At the vdW-DF level, PdCuAl4 (P4/mmm) shows a density of electronic states g(E) within roughly 0.2 eV on either side of the Fermi level of 0.340 states/eV per atom. According to MACE-MPA-0 (machine-learned potential), Hf3ZrO8 (P1) (+1% biaxial strain in the (001) plane) has an E(ε) − E(0) of 3.163 meV/atom and a half-trace of the in-plane stress tensor (compression negative) of 4.430 GPa. According to HSE06@PBE, a sheet of Bi5SbSeTe8 (-2% biaxial strain in its plane) has a calculated bandgap of 1.30 eV. At the DFT-PBEsol level, cubic ScTe (Fm3̄m, cubic) shows a V/N of 24.3 Å³/atom. As measured, ScTe (P63/mmc) has a volume of 24.71 Å³/atom (293 K, diffraction). At the PET-MAD-S 1.6 (machine-learned potential) level, trigonal Zn₂STe (P3m1, trigonal) (pressurized to 0.5 GPa) shows a V/N of 23.8 Å³/atom. According to DFT-PBE, rock-salt SrSe (Fm-3m) has an ε(0) of 11.9. Experimentally, it has a static permittivity of 8.5. At the DFT-PBEsol level, zinc-blende WN shows a V/N of 12.4 Å³/atom. When WN (P-6m2) is measured, the volume is 10.23 Å³/atom (diffraction). At the PET-OMat-S (machine-learned potential) level, orthorhombic Fe₂CoPt₂Ir₃ (Pmm2, orthorhombic) shows a lowest optical phonon frequency at Γ (imaginary shown as negative) of 87.23 cm^-1. At the PET-OMAD-S+D3(BJ) (machine-learned potential) level, trigonal SnSi₅C₆ (P3m1, trigonal) shows a V/N of 11.0 Å³/atom. According to DFT-PBEsol, rhombohedral Sc₃Al₂N₅ (R3̄m, rhombohedral) ((0001) in-plane biaxial strain of -1.2%) has a calculated bandgap of 0.41 eV. According to DFT-PBE, zinc-blende MgO has a calculated bandgap of 3.62 eV. In experiments on MgO (Fm-3m), the band gap is 7.8 eV. According to LAK, orthorhombic VRu₂TaO₈ (Cmm2, orthorhombic) (remark: doubtful: it includes the strain energy of another functional's geometry) has a formation energy from the elements of -2.19 eV per atom. At the DFT-r2SCAN level, monoclinic Ta₂PdS₆ (C2/m, monoclinic) shows a density of electronic states g(E) within roughly 0.2 eV on either side of the Fermi level of 0.100 states/eV per atom. At the revPBE level, monoclinic LuAlTa₂O₈ (P2, monoclinic) shows a calculated bandgap of 3.58 eV. According to DFT-PBEsol, orthorhombic TiMo₂ (Fmmm, orthorhombic) ((010) in-plane biaxial strain of +1%) has a lattice parameter a of 3.149 angstrom, a lattice parameter b of 4.471 angstrom, a c lattice constant of 13.25 angstrom, a calculated density of 8.537 g/cm³, a mean nearest-neighbour (NN) spacing of 2.698 angstrom and a shortest Ti nearest-neighbour distance of 2.727 angstrom. According to r2SCAN+SOC, hexagonal CaPb₂ (P6₃/mmc, hexagonal) has a density of electronic states g(E) within roughly 0.2 eV on either side of the Fermi level of 0.361 states/eV per atom.